First-principles data

| crystal | symmetry | lab value | functional | bulk elastic modulus [GPa] |
|---|---|---|---|---|
| Cu<sub>3</sub>RuSc<sub>4</sub> | P4/mmm, No. 123 | - | r²SCAN | 106 |
| beta-Mn-type Al<sub>2</sub>Mo<sub>3</sub>C | - | bulk modulus 221 GPa | LDA | 245 |
| AlFe<sub>3</sub>Ta<sub>3</sub>Si<sub>5</sub> | Immm, No. 71 | - | r²SCAN | 199 |
| CdMn<sub>15</sub>Sr<sub>8</sub>Sb<sub>16</sub> | Cm, No. 8 | - | r²SCAN+rVV10 | 46 |
| CaBiScSe4 | P2/m | - | r²SCAN+rVV10 | 48 |
| Sc<sub>4</sub>TlSe<sub>3</sub> | P6<sub>3</sub>/mmc, No. 194 | - | r²SCAN+rVV10 | 83 |
| Li2In2GeSe6 | Cc | - | r²SCAN+rVV10 | 27 |
| Ti<sub>2</sub>Rb<sub>2</sub>Se<sub>5</sub> | C2/c, No. 15 | - | r²SCAN+rVV10 | 29 |